Calculated properties

Within r2SCAN meta-GGA, Cd incorporated on the Sn sublattice (site 2 of 3) in ZrMn6Sn6 [P6/mmm] (sublattice concentration 1/18) is found to have an electronic density of states near the Fermi level (within about 0.4 eV) of 0.634 states/eV per atom, a spin polarization near the Fermi level of -38.17 %, a total spin moment ms of the cell of 63.25 Bohr magnetons and a maximum local spin moment of 3.820 Bohr magnetons.
The (110) surface plane of PdAgZn2 [Fm-3m] (8.7 Å thick) was studied in HSE06 hybrid DFT (remark: doubtful: it includes the strain energy of another functional's geometry), where its surface formation energy equals 1.01 J/m^2.
Within r2SCAN meta-GGA, a (11-20) film of PtAg3 (about 8 Å thick ({110} on the underlying cubic axes), with Mg for the outermost Ag) is found to have an electron work function of 3.53 eV.
Within SOGGA, Zr6N7Br [R3] (middle one of the dopant pairs) (remark: doubtful: the cells may differ in a second way, such as a distortion that only some of them made, so their differences needn't come from the stated change) is found to have a pair interaction energy (negative = attractive) of -2.556 eV.
A neutral vacancy on the Zn sublattice (site 2 of 4) in Mg3Zn4S7 [Cm] (42-atom simulation cell) was studied in mBEEF, where its total spin moment ms of the cell equals 2 Bohr magnetons and its maximum local spin moment equals 0.270 Bohr magnetons.
Rh substituting for Ge (site 2 of 2) in Ge [P43212] (1 in 24) was studied in optB86b-vdW (remark: doubtful: it includes the strain energy of another functional's geometry), where its energy of substitution equals 0.51 eV.
Within DFT-LDA, the (110) surface plane of CuZnAs [F-43m] (4.1 Å thick) is found to have an E_vac − E_VBM of 3.88 eV.
Sn incorporated on the As sublattice (site 2 of 2) in ordered InAs0.75Sb0.25 [P-4m2] (sublattice concentration 1/12) was studied in HSE06 hybrid DFT (remark: doubtful: it includes the strain energy of another functional's geometry), where its energy of substitution equals 1.67 eV.
Measurements on bulk Ag2Se (orthorhombic, P212121) find a band gap of 0.15 eV. The (010) surface plane of Ag2Se (silver selenide) [Pnma] (7.2 Å thick) was studied in r2SCAN meta-GGA, where its theoretical Eg^dir equals 0.754 eV.
Experimentally, SnO2 (Pbcn) has a band gap of 3.74 eV (film, optical transmission). Within DD-RSH-CAM, Na incorporated on the Sn sublattice in alpha-PbO2-type tin dioxide (sublattice concentration 1/8) (remark: doubtful) is found to have a theoretical widest band gap in the vicinity of the Fermi level of 1.385 eV.
Within HSE12, the (11-20) surface plane of LaAg2Sn [P63/mmc] (11.9 Å thick) is found to have an electron work function of 3.71 eV.
Within GGA-PBEsol, a neutral vacancy on the Ir sublattice in LaTi2Ir2 [I4/mmm] (relative to the pure elements, supercell of 25 atoms) is found to have a formation energy of 3.76 eV.
The (100) surface plane of GdPt2Ge2 [P4/nmm] (4.3 Å thick) was studied in GGA-PBEsol, where its mean NN distance equals 2.521 Å, its film thickness (nucleus to nucleus) equals 3.423 Å and its minimum nearest-neighbour distance equals 2.453 Å.
Within HSE06 hybrid DFT, a neutral vacancy on the Mg sublattice in MgSc2Mn [P4/mmm] (32-atom simulation cell) is found to have an electronic density of states near the Fermi level (within about 0.4 eV) of 0.642 states/eV per atom, a spin polarization near the Fermi level of -22.43 %, a total spin moment ms of the cell of 22.8 Bohr magnetons and a maximum local spin moment of 3.835 Bohr magnetons.
Within HSE06 hybrid DFT, Sc3Rh2Ag [P4/mmm] (remark: doubtful) is found to have an electronic density of states near the Fermi level (within about 0.2 eV) of 0.444 states/eV per atom.
Within GGA-PBEsol, Fe2MnGeN [I4/mcm] is found to have an electronic density of states near the Fermi level (within about 0.4 eV) of 0.885 states/eV per atom, a spin polarization near the Fermi level of 13.54 % and a maximum local spin moment of 1.223 Bohr magnetons.
Within r2SCAN+rVV10, a sheet of TiMn2S6 [C2/m] (layer count 1) is found to have an E_vac − E_VBM of 5.94 eV.
Within DFT-LDA, a neutral vacancy on the Sn sublattice in SnSi6 [C2/m] (42-atom simulation cell, Sn-rich chemical potentials) (remark: doubtful: it includes the strain energy of another functional's geometry) is found to have a formation energy of 2.62 eV.
Within PET-OMat-S (machine-learned potential), Ga incorporated on the Ti sublattice in ordered Zr0.5Ti0.5Te2 [P2/m] (sublattice concentration 1/4) (remark: doubtful: it includes the strain energy of another functional's geometry) is found to have an energy of substitution of 2.05 eV.
Within r2SCAN meta-GGA, Mn incorporated on the Ir sublattice in L12 TaIr3 [Pm-3m] (sublattice concentration 1/24) (remark: doubtful) is found to have a total spin moment ms of the cell of 3.097 Bohr magnetons.
Within HSE06 hybrid DFT, Cu3AgCd2Ge2S4Se4 [C2] is found to have a crystallographic density Dx of 5.152 g/cm^3, a mean NN distance of 2.352 Å, a lattice parameter a of 8.099 Å, a unit-cell edge length b of 11.06 Å, a c lattice constant of 8.010 Å and a β angle of the conventional unit cell of 90.27 degrees.
The (11-20) surface plane of Co4NiCu [P3m1] (7.4 Å thick) was studied in vdW-DF, where its electronic density of states near the Fermi level (within about 0.2 eV) equals 1.104 states/eV per atom, its spin polarization near the Fermi level equals -75.43 % and its maximum local spin moment equals 1.897 Bohr magnetons.
Hf5Fe4Pd [P4/mmm] was studied in GGA-PBEsol (remark: without LO-TO splitting), where its highest optical phonon frequency at Γ equals 240 cm-1.
B incorporated on the C sublattice (next to 4 W) in W2TiSiC4 [P3m1] (sublattice concentration 1/16) was studied in r2SCAN+rVV10 (remark: doubtful: it includes the strain energy of another functional's geometry), where its energy of substitution equals 0.48 eV.